| compound | symmetry | case | method | remark | result | observed |
|---|---|---|---|---|---|---|
| ErRh2PtB | P4/mmm, No. 123 | - | hybrid DFT (HSE06) | - | theoretical energy gap 0.00 eV | - |
| Ta2O3 | C2/c, No. 15 | - | hybrid DFT (HSE06) | - | DOS near E_F (about ±0.2 eV) 0.125 states/eV per atom | - |
| Sr2Au3Pb | R-3m, No. 166 | fixed Sr2Au3Ge cell | PET-OMat-S (machine-learned potential) | - | softest optical mode frequency at q = 0 (negative if unstable) 33.59 cm⁻¹ | - |
| rock-salt InN | Fm-3m | - | optB88-vdW | - | average volume per atom 13.0 Å^3/atom | InN (P63mc): volume 15.39 Å³/atom (diffraction) |
| CsRbH4P2 | Pm | - | MACE-MPA-0+D3(BJ) (machine-learned potential) | doubtful: it relaxed to a cell whose proportions differ from the given one's by over 8%; without LO-TO splitting | highest Γ-point phonon frequency 2203 cm⁻¹ | - |
| BaSrAsI | R3m, No. 160 | fixed BaSrSbI cell | DFT (PBEsol) | without LO-TO splitting | highest Γ-point phonon frequency 127 cm⁻¹ | - |
| NaLiAu2Pb2Te4 | P2, No. 3 | uniaxially strained by -1% along [100] | DFT (PBEsol) | - | average volume per atom 29.3 Å^3/atom | - |
| B2 cobalt aluminide | Pm-3m, No. 221 | - | DFT-LDA | - | DOS near E_F (about ±0.2 eV) 0.465 states/eV per atom; average Fermi velocity 3.226 10⁵ m/s | - |
| ordered AlP0.5Sb0.5 | Cm, No. 8 | fixed Ga2PSb cell | GW (G0W0 from HSE06) | - | theoretical energy gap 1.68 eV | - |
| Ag3BiS2Te2 | C2, No. 5 | - | mBEEF | - | DOS near E_F (about ±0.2 eV) 0.467 states/eV per atom | - |
| TiN (titanium mononitride) | P63/mmc, No. 194 | initialized in the NiAs-type phase | DFT (PBEsol) | - | electron-phonon resistivity at 300 K 18.5 μΩ cm | TiN (Fm-3m): resistivity 25 μΩ cm (bulk) |
| L12 VRh3 | - | uniaxial strain ∥ [001]: +2.4%, transverse dimensions constant | HISS | - | softest optical mode frequency at q = 0 (negative if unstable) 104.2 cm⁻¹ | - |
| Ca2Zn2SiAl | P-6m2 | - | PET-OMAD-S (machine-learned potential) | without LO-TO splitting | highest Γ-point phonon frequency 304 cm⁻¹ | - |
| Ni3Pd | I4/mmm, No. 139 | - | hybrid DFT (HSE06) | doubtful: the run may have ended in a false, metastable or unconverged electronic or spin state; without LO-TO splitting | highest Γ-point phonon frequency 269 cm⁻¹ | - |
| Ca2Ta2O7 | Fd-3m | - | DFT (PBEsol) | doubtful: two programs disagree under PBEsol | total (electronic + ionic) dielectric constant 61.0 | Ca2Ta2O7 (monoclinic weberite polytype): static permittivity 22.6 (ceramic, microwave frequency, corrected for porosity) |
| NiAs-type AlAs | P63/mmc | -1.2% biaxial strain in the (0001) plane | DFT-LDA | - | average volume per atom 17.4 Å^3/atom | unstrained AlAs (F-43m): volume 22.67 Å³/atom (diffraction) |